According to DFT-PBEsol, CsCl-type potassium bromide (at a pressure of 8 GPa) has a calculated electronic band gap of 4.94 eV. As measured, KBr (Fm-3m) at ambient pressure has a band gap of 7.4 eV. At the DFT-PBEsol level, ZrTeO5 (Amm2) shows a calculated electronic band gap of 0.26 eV. According to DFT (LDA), ordered Ge0.25Si0.75 (P3m1) (under biaxial strain of -1% in the (10-10) plane) (remark: doubtful: the gap is so narrow that the bands may be crossed or inverted) has a calculated electronic band gap of 0.08 eV. According to GW (G0W0 from LDA), wurtzite AlP (P63mc) has a calculated electronic band gap of 2.77 eV. As measured, AlP (zincblende, F-43m) has a band gap of 2.4 eV (indirect). According to PBE+D3(BJ), TaWMo2Se8 (Cm) (uniaxial [010] strain of +0.75%) has a calculated electronic band gap of 0.00 eV. According to DFT-r2SCAN, rock-salt BaSe (Fm-3m) has a calculated electronic band gap of 2.39 eV. In the lab, it shows a band gap of 3.6 eV. At the DFT-r2SCAN level, ordered Ta0.5Nb0.5SiC2 (P3m1) (P3m1 atomic arrangement with 40% mixed pairs) shows a calculated electronic band gap of 0.00 eV. According to SCAN, Pd2Ag7Cu3Sn4 (Pm) (uniaxial [001] strain of -1.2%) has a calculated electronic band gap of 0.00 eV.